First-principles data

According to SCAN+rVV10, a neutral Se-on-Cr antisite (next to 3 S and 3 Se) in Cr2S3Se (P3m1) (24-atom cell, from the pure elements) (remark: doubtful: it includes the strain energy of another functional's geometry) has a ΔEf of 5.71 eV.
In the lab, Ga2Te5 (I4/m) shows a smallest direct gap of 1.36 eV (film, optical absorption corrected for scattering). According to DFT (PBEsol), Ga2Te5 (I4/m) has a calculated max. energy gap near EF of 0.750 eV and a calculated gap between the highest occupied and lowest unoccupied levels of 0.750 eV.
At the LAK level, Mg3SiGe (Pmc21) (remark: doubtful: it includes the strain energy of another functional's geometry) shows a mixing enthalpy with respect to P4/mbm Mg3Si2 and P4/mbm Mg3Ge2 of 5.840 meV/atom.
As measured, bulk BiPO4 (phase not stated) has an optical gap of 4.2 eV (Tauc-type extrapolation, hydrothermal powder, UV-Vis diffuse reflectance). According to PBEsol+D3(BJ), the BiPO4(100) surface (Cmcm) (3.5 Å thin film) has a calculated energy gap of 3.20 eV.
According to DFT (PBEsol), a boron dopant on a germanium site in BaSrGeS4 (P21/m) (12.5% B-doped) has a calculated max. energy gap near EF of 2.145 eV and a calculated gap between the highest occupied and lowest unoccupied levels of 0.000 eV.
At the BEEF-vdW level, La2RuIrP2O2 (P-4m2) shows a N(E) within ~0.4 eV of EF of 0.181 states/eV per atom.
According to r²SCAN+SOC, N substituting for S (6-fold site) in Ca3Sc3ZnS8 (R-3m) (1 in 16) (remark: doubtful: it includes the strain energy of another functional's geometry) has a substitution energy E_sub of 1.25 eV.
According to r²SCAN+D3(BJ), the BaIn2Ir4Sn4(001) surface (I-42m) (9.6 Å thin film) has a surface energy of 1.56 J m⁻².